DFT-PBEsol run on InBPSb (space group R3m), +3% (0001) biaxial strain finished: hole conductivity effective mass (directional harmonic mean) = 0.122 m_0, G_VRH = 42.90 GPa, Young's modulus E in the Hill approximation = 104.7 GPa, elastic modulus C11 = 116.5 GPa, elastic modulus C12 = 27.93 GPa
DFT-HSE06 run on ScGaN2 (space group P3m1), +3% biaxial strain in the (0001) plane, other dimensions held finished: calculated VBM–CBM gap = 2.9 eV
PET-OMAD-S (machine-learned potential) run on LiGa (space group Fd-3m) finished: polycrystalline longitudinal sound velocity = 4.272 km s⁻¹, transverse wave speed cT in a polycrystalline solid = 2.438 km s⁻¹, Debye temperature from elastic constants = 330.2 K
DFT-PBEsol run on InBN2 (space group P-4m2) finished: average electron effective mass = 0.16 m_0
MEAM (force field) run on beta-PdCu, -2.4% (001) biaxial strain finished: E(ε) − E(0) = 1.174 meV per atom, average in-plane stress (tensile positive) = -0.438 GPa
PBE+D3(BJ) run on fcc Ag, at 15 GPa finished: V/N = 15 Å^3/atom [experiment: Ag (Fm-3m) at ambient pressure: volume = 17.06 Å³/atom (diffraction)]
optB88-vdW run on YZn intermetallic (space group R-3m) finished: V/N = 22 Å^3/atom [experiment: YZn (Pm-3m): volume = 22.90 Å³/atom (diffraction)]
DFT-PBEsol run on Ru2RhPt intermetallic (space group P4mm) finished: (ρλ)_avg over directions = 4.560 10⁻¹⁶ Ω m², product of resistivity and electron mean free path in the ab plane = 3.937 10⁻¹⁶ Ω m², ρλ along the c-axis = 6.672 10⁻¹⁶ Ω m², νH = 0.260, polycrystalline longitudinal sound velocity = 6.085 km s⁻¹, transverse wave speed cT in a polycrystalline solid = 3.467 km s⁻¹
DFT-r2SCAN run on γ-TiAl (space group P4/mmm), +1.5% (001) biaxial strain (remark: without LO-TO splitting) finished: highest-frequency Γ mode without LO–TO splitting = 309 cm^-1
PET-OMAD-S (machine-learned potential) run on Sr2PI (space group R-3m) (remark: without LO-TO splitting) finished: highest-frequency Γ mode without LO–TO splitting = 217 cm^-1
DFT (LDA) run on cadmium mercury sulfide (CdHgS2) (space group P-4m2) (remark: doubtful: the gap is so narrow that the bands may be crossed or inverted) finished: calculated VBM–CBM gap = 0.1 eV
DFT-PBE run on MgZnO2 (space group P4/mmm), +1.2% biaxial strain in the (001) plane finished: hole conductivity effective mass (directional harmonic mean) = 0.769 m_0
rev-vdW-DF2 run on L12 Pd3Sn (space group Pm-3m), cell parameters taken from Pd3Pb finished: polycrystalline longitudinal sound velocity = 4.084 km s⁻¹, transverse wave speed cT in a polycrystalline solid = 2.076 km s⁻¹, Debye temperature from elastic constants = 267.2 K
DFT-r2SCAN run on NiRhAl intermetallic (space group P3m1) finished: V/N = 13 Å^3/atom
DFT-PBEsol run on hexagonal MoP, under uniaxial strain of +0.8% in the [0001] direction finished: calculated VBM–CBM gap = 0.0 eV [experiment: unstrained MoP (P-6m2): band gap = 0 eV (a metal, no gap)]
PET-OMAD-S (machine-learned potential) run on wurtzite BP (space group P63mc), at 16 GPa finished: V/N = 11 Å^3/atom [experiment: BP (F-43m) at ambient pressure: volume = 11.68 Å³/atom (diffraction)]
DFT-PBE run on scandium gold germanide (ScAuGe) (space group P63mc), +0.5% (0001) biaxial strain finished: E(ε) − E(0) = 0.675 meV per atom, average in-plane stress (tensile positive) = 1.198 GPa
PET-OMAD-S (machine-learned potential) run on HfTaCu2 intermetallic (space group P-6m2) finished: G_VRH = 21.01 GPa, Young's modulus E in the Hill approximation = 59.97 GPa, elastic modulus C11 = 152.2 GPa, elastic modulus C12 = 141.2 GPa, elastic modulus C13 = 100.5 GPa, elastic modulus C33 = 248.4 GPa
PBE0@PBE run on rock-salt CaO finished: calculated direct band gap = 6.774 eV [experiment: smallest direct gap = 6.88 eV (NaCl structure, 2 K, at X)]
DFT-PBEsol run on palladium silicide (Pd2Si) (space group Fm-3m) (remark: without LO-TO splitting) finished: highest-frequency Γ mode without LO–TO splitting = 325 cm^-1
DFT-PBEsol run on cubic AlP, -1.5% (001) biaxial strain finished: calculated VBM–CBM gap = 1.3 eV [experiment: unstrained AlP (F-43m): band gap = 2.45 eV (300 K, indirect)]
HSE03 run on chalcopyrite-ordered GaInAs2 finished: calculated VBM–CBM gap = 0.7 eV [experiment: Ga0.5In0.5As (alloy, F-43m): band gap = 0.72 eV (polycrystal, 300 K, direct, n = 5e16 to 2.5e18 cm-3, photoconductivity)]
DFT-r2SCAN run on fcc Cu, +0.75% (001) biaxial strain finished: electron-phonon resistivity at 300 K = 2 micro-ohm cm [experiment: unstrained Cu (fcc, Fm-3m): resistivity = 1.724 μΩ cm]
DFT-PBEsol run on NaTl-type LiZn (space group Fd-3m) finished: V/N = 14 Å^3/atom [experiment: volume = 15.14 Å³/atom (diffraction)]